Simulation summary

Within SevenNet-l3i5 (machine-learned potential), MoReS6 (P4/m) (remark: without LO-TO splitting) is found to have a highest-frequency Γ mode without LO–TO splitting of 385 cm⁻¹.
Mg2SnGeO6 (R3) (at a pressure of 2 GPa) was studied in GGA-PBEsol (remark: without LO-TO splitting), where its highest-frequency Γ mode without LO–TO splitting equals 659 cm⁻¹.
When unstrained BAs (zinc blende, F-43m) is measured, the highest zone-centre phonon is 698 cm⁻¹ (single crystal, 294 K, Raman spectroscopy). BAs (P6_3/mmc) ((0001)-plane biaxial strain: -3%) was studied in r2SCAN+rVV10 (remark: without LO-TO splitting), where its highest-frequency Γ mode without LO–TO splitting equals 941 cm⁻¹.
HgBr2 (P4_2/nmc) ((001)-plane biaxial strain: -1%) was studied in rev-vdW-DF2 (remark: without LO-TO splitting), where its highest-frequency Γ mode without LO–TO splitting equals 164 cm⁻¹.
MgCdZn4S6 (R3m) was studied in MACE-MPA-0 (machine-learned potential) (remark: without LO-TO splitting), where its highest-frequency Γ mode without LO–TO splitting equals 347 cm⁻¹.
Within MACE-MPA-0 (machine-learned potential), BaSrNbTiO6 (Pmmm) (remark: without LO-TO splitting) is found to have a highest-frequency Γ mode without LO–TO splitting of 585 cm⁻¹.
As measured, PbTe (Fm-3m) has a highest zone-centre phonon of 31.69 cm⁻¹ (300 K, zone-centre TO phonon). rock-salt PbTe was studied in GGA-PBE (remark: without LO-TO splitting), where its highest-frequency Γ mode without LO–TO splitting equals 27 cm⁻¹.
Cu2ScGaO4 (P-3m1) was studied in GGA-PBE (remark: without LO-TO splitting), where its highest-frequency Γ mode without LO–TO splitting equals 713 cm⁻¹.
ZrSiTe (P4/nmm) was studied in r2SCAN+rVV10 (remark: doubtful: it relaxed to a cell whose proportions differ from the given one's by over 8%; without LO-TO splitting), where its highest-frequency Γ mode without LO–TO splitting equals 338 cm⁻¹.
A 2D sheet of Bi2Se2Te (-2% in-plane biaxial strain) was studied in LDA (remark: without LO-TO splitting), where its highest-frequency Γ mode without LO–TO splitting equals 185 cm⁻¹.
Within GGA-PBEsol, RbMg2AsSe (I-4m2) (remark: without LO-TO splitting) is found to have a highest-frequency Γ mode without LO–TO splitting of 318 cm⁻¹.
dhcp Pd (P6_3/mmc) ((0001) biaxial strain, ε∥ = +3%, ε⊥ = 0) was studied in MEAM (force field) (remark: without LO-TO splitting), where its highest-frequency Γ mode without LO–TO splitting equals 166 cm⁻¹.
Within r²SCAN, a sheet of CrOBr (remark: without LO-TO splitting) is found to have a highest-frequency Γ mode without LO–TO splitting of 609 cm⁻¹.
In experiments on ScN (Fm-3m), the highest zone-centre phonon is 340.7 cm⁻¹ (film, spectroscopic ellipsometry). rock-salt ScN (Fm-3m) (-3% biaxial strain in the (001) plane) was studied in GGA-PBE (remark: without LO-TO splitting), where its highest-frequency Γ mode without LO–TO splitting equals 374 cm⁻¹.
ScInO3 (R3c) was studied in MACE-MPA-0+D3(BJ) (machine-learned potential) (remark: without LO-TO splitting), where its highest-frequency Γ mode without LO–TO splitting equals 623 cm⁻¹.
MgLi2 (Fd-3m) was studied in GGA-PBEsol (remark: without LO-TO splitting), where its highest-frequency Γ mode without LO–TO splitting equals 498 cm⁻¹.